{"compound": "SrSn2Bi intermetallic", "space_group": "#63", "system": "V_Bi⁰", "method": "r²SCAN+rVV10", "change of the net moment by a vacancy [μB]": 0.00}
{"compound": "rhodium tin antimonide (RhSnSb)", "space_group": "#216", "method": "r2SCAN meta-GGA", "bulk modulus [GPa]": 113}
{"compound": "GdBi23Se30S6", "space_group": "#8", "method": "r²SCAN+rVV10", "formation energy [eV per atom]": -0.43}
{"compound": "OsSeS", "space_group": "#198", "method": "r²SCAN+rVV10", "bulk modulus [GPa]": 195}
{"compound": "La2OTe2", "space_group": "Ibam", "method": "r2SCAN meta-GGA", "mean linear thermal expansion at 300 K in the full quasi-harmonic approximation by r2SCAN [10⁻⁶/K]": 16.0, "share of the positive part of the expansion at 300 K that modes with a negative Grüneisen parameter cancel, by r2SCAN [%]": 0.00}
{"compound": "KBa2PCl2", "space_group": "#186", "method": "HSE06 hybrid DFT", "theoretical least direct gap [eV]": 2.13, "theoretical band gap with spin-orbit coupling [eV]": 2.12}
{"compound": "ThPd5 intermetallic", "space_group": "#191", "method": "r2SCAN meta-GGA", "theoretical band gap [eV]": 0.00}
{"compound": "BiSiAsO5", "space_group": "#4", "method": "r2SCAN meta-GGA", "bulk modulus [GPa]": 22}
{"compound": "Zr2Si", "space_group": "I4/mmm", "method": "a learned potential, on a structure that the potential relaxed and DFT didn't", "volume by a learned potential, on a structure that it relaxed and DFT didn't [Å³ per atom]": 19.16, "formation energy by a learned potential, on a structure that it relaxed and DFT didn't [eV per atom]": -0.701, "energy above rivals by a learned potential, on a structure that it relaxed and DFT didn't [meV per atom]": 106, "measured": "Zr2Si (CuAl2 type, I4/mcm): formation enthalpy = -50 kcal/mol, or -0.723 eV/atom (298 K); Zr2Si (I4/mcm): volume = 19.39 Å³/atom (diffraction)"}
{"compound": "(1-10)-oriented Zn16(O2)2(OH)15F13 surface", "space_group": "#1", "method": "r2SCAN meta-GGA", "surface energy [J/m²]": 0.52}
{"compound": "scheelite-type yttrium vanadate", "space_group": "#88", "method": "DFT (PBEsol)", "bulk modulus [GPa]": 154, "measured": "bulk modulus = 138 GPa (powder, high-pressure XRD)"}
{"compound": "neodymium manganese silicide (Nd3MnSi5)", "space_group": "#189", "system": "V_Mn⁰", "method": "r2SCAN meta-GGA", "remark": "4f moments left out", "change of the net moment by a vacancy [μB]": -3.66}
{"compound": "silver selenide (AgSe)", "space_group": "#186", "system": "(10-13) slab", "method": "r2SCAN meta-GGA", "surface energy [J/m²]": 0.08}
{"compound": "OsSbSe", "space_group": "#14", "method": "r²SCAN+rVV10", "formation energy [eV per atom]": -0.15}
{"compound": "SrPr11MgBr35", "space_group": "Pm", "method": "r²SCAN+rVV10", "remark": "4f levels left out", "theoretical band gap [eV]": 1.76}
{"compound": "barium tin telluride (Ba2SnTe4)", "space_group": "#11", "method": "r²SCAN+rVV10", "volume [Å³ per atom]": 39.5}
{"compound": "copper tin tungsten sulfide (Cu6SnWS8)", "space_group": "#115", "system": "(201) slab", "method": "r2SCAN meta-GGA", "surface energy [J/m²]": 0.44}
{"compound": "Pd4InAl", "space_group": "Pmn21", "method": "r²SCAN+rVV10", "bulk modulus [GPa]": 165}
{"compound": "Ta12W8SbS3", "space_group": "#99", "method": "a learned potential, on a structure that the potential relaxed and DFT didn't", "volume by a learned potential, on a structure that it relaxed and DFT didn't [Å³ per atom]": 17.22, "formation energy by a learned potential, on a structure that it relaxed and DFT didn't [eV per atom]": -0.312, "energy above rivals by a learned potential, on a structure that it relaxed and DFT didn't [meV per atom]": 55}
{"compound": "YNi4Zn intermetallic", "space_group": "#216", "system": "(111) slab", "method": "RPBE", "remark": "on the Ni side of (111), nearest to Ni", "barrier to splitting gaseous N2 in RPBE [eV]": 1.85, "barrier to splitting adsorbed N2 in RPBE [eV]": 2.14, "transition-state energy for splitting N2 in RPBE [eV]": 1.85, "energy of N2's fragments side by side in RPBE [eV]": -0.88}
{"compound": "manganese rhenium oxide (MnReO5)", "space_group": "#15", "method": "r2SCAN meta-GGA", "formation energy [eV per atom]": -1.76}
{"compound": "CaIrO3", "space_group": "Pnma", "method": "r2SCAN meta-GGA", "bulk modulus [GPa]": 130, "measured": "bulk modulus = 198 GPa (single crystal, single-crystal compression to 8 GPa)"}
{"compound": "tungsten aluminum silicide (WAlSi)", "space_group": "#43", "system": "(010) slab", "method": "the study of adsorption in HSE06 (starting from r²SCAN's structures)", "adsorption energy of H by HSE06 [eV]": -0.58, "adsorption energy of N by HSE06 [eV]": -1.30, "adsorption energy of H less that of N by HSE06 [eV]": 0.72}
{"compound": "K3MoO4(OH)", "space_group": "Pnma", "method": "HSE06 hybrid DFT", "formation energy [eV per atom]": -1.89}